Ta2VO6 (P42/mnm), Ru substituting for Ta, 1 in 8
functional: HSE
remark: not the ground state
calculated widest gap near the Fermi level: 1.081 eV
calculated gap between filled and empty levels: 1.081 eV
net spin moment of the cell: 9 μB
largest spin moment on one atom: 2.237 μB

KZn2BO3Br2 (R32), S substituting for O, 1 in 12
functional: HSE
calculated widest gap near the Fermi level: 4.773 eV
calculated gap between filled and empty levels: 4.773 eV
experimental value: undoped KZn2BO3Br2 (R32): optical gap 6.01 eV (UV absorption edge)

Ge2Si5 (#119), neutral germanium-site vacancy (site 1 of 2), 70 atoms/cell
functional: HSE
remark: doubtful
calculated widest gap near the Fermi level: 0.475 eV
calculated gap between filled and empty levels: 0.475 eV

In2Ga3AlN6 (#146), neutral gallium-on-indium antisite (site 1 of 2), 24 atoms/cell
functional: TASK
calculated widest gap near the Fermi level: 2.376 eV
calculated gap between filled and empty levels: 2.376 eV

KHgC2N2I (Cmcm), Rb substituting for K, 1 in 6
functional: HSE
calculated widest gap near the Fermi level: 3.631 eV
calculated gap between filled and empty levels: 3.631 eV

Bi2Sb4STe8 (#1)
functional: HSE06+D3(BJ)
calculated widest gap near the Fermi level: 0.506 eV
calculated gap between filled and empty levels: 0.506 eV

Sr3V2AsO7 (#8), near configuration
functional: HSE
remark: doubtful
calculated widest gap near the Fermi level: 1.336 eV

ordered Cd0.5Zn0.5Se0.5Te0.5 (#25)
functional: PBEsol+D3(BJ)
calculated widest gap near the Fermi level: 0.435 eV
calculated gap between filled and empty levels: 0.435 eV